When 2H-copper gallium oxide is calculated with B1WC, the theoretical electronic band gap is 2.32 eV. When CuGaO2 (Pna21) is measured, the band gap is 1.47 eV (powder, diffuse reflectance absorption edge). We ran DFT (PBEsol) on orthorhombic SnHgAg2S2Se2 (Fmm2, #42) (under biaxial strain of -1.2% in the (001) plane) and found that its theoretical electronic band gap is 0.00 eV. When rhombohedral ordered Ge0.8Sn0.2Te (R-3m, #166) is calculated with HISS+SOC, the theoretical electronic band gap is 0.16 eV. We ran DFT (PBEsol) on hexagonal Al3MnTiHf2 (P6mm, #183) (-2% [11-20] uniaxial strain) and found that its theoretical electronic band gap is 0.00 eV. We ran BEEF-vdW on rhombohedral ordered HgS0.4Te0.6 (R3m, #160) and found that its theoretical electronic band gap is 0.00 eV. We ran DFT (PBEsol) on monoclinic silicon dioxide (P21/c, #14) (+1.5% equibiaxial strain in (100), other strain components zero) and found that its theoretical electronic band gap is 5.54 eV. As measured, unstrained SiO2 (phase not stated) has a band gap of 9.0 eV (indirect). We ran HISS on tetragonal Pt2CoHf (P4/mmm, #123) and found that its theoretical electronic band gap is 0.00 eV. We ran PBEsol+SOC on tetragonal MnKSe2 (I-4m2, #119) and found that its theoretical electronic band gap is 0.00 eV. We ran HSE06 hybrid DFT on SrPbMgO2ICl (Cm) and found that its theoretical electronic band gap is 3.83 eV. When CaZrN2 (P4/nmm) is calculated with DSH, the theoretical electronic band gap is 3.04 eV. When 2H-MoTe2 (P63/mmc) is calculated with HSE06 hybrid DFT, the theoretical electronic band gap is 1.21 eV. As measured, it has a band gap of 0.83 eV (2H hexagonal). When tetragonal PdRuP (P4/nmm, #129) (at the lattice parameters of CoPdP) is calculated with optB86b-vdW, the theoretical electronic band gap is 0.00 eV.